HSE gives lanthanum diphosphide (LaP2) (space group Cc, monoclinic) a computed bandgap energy of 1.02 eV. HSE gives FePd2Te6 (space group C2/m) a computed bandgap energy of 0.00 eV. HSE predicts that BaSr2CdBr8 (space group P2/m, monoclinic) has a computed bandgap energy of 4.40 eV. HSE gives CaAu6Sn (space group P-1, triclinic) a computed bandgap energy of 0.00 eV. HSE predicts that KYbP3O9 (space group P-6c2, hexagonal) has a computed bandgap energy of 1.94 eV. HSE predicts that YbAuSb (space group P63mc, hexagonal) has a computed bandgap energy of 0.00 eV. As measured, CeRu2Si2 (I4/mmm) has a band gap of 0 eV (a metal, no gap). HSE predicts that CeRu2Si2 (space group I4/mmm, tetragonal) has a computed bandgap energy of 0.00 eV. HSE predicts that Rb2Pb2O3 (space group I213) has a computed bandgap energy of 2.55 eV. HSE gives MgNb4O10 (space group P1) a computed bandgap energy of 1.27 eV. r2SCAN+rVV10 gives Rb6PbCl8 (space group R-3, rhombohedral) a computed bandgap energy of 4.88 eV. r2SCAN+rVV10 predicts that C10H10OS (space group P-1, triclinic) has a computed bandgap energy of 3.88 eV. When InS (Pnnm) is measured, the band gap is 1.9 eV (orthorhombic). HSE gives InS (space group Pnnm) a computed bandgap energy of 2.20 eV. r²SCAN predicts that LiBaScS3 (space group Cmcm, orthorhombic) has a computed bandgap energy of 1.82 eV. HSE predicts that TlNi2S3 (space group P-3m1, trigonal) has a computed bandgap energy of 0.98 eV. HSE gives MnSnGe2Br8 (space group P-1, triclinic) a computed bandgap energy of 2.72 eV. HSE predicts that tetragonal SrNbO3 has a computed bandgap energy of 0.00 eV.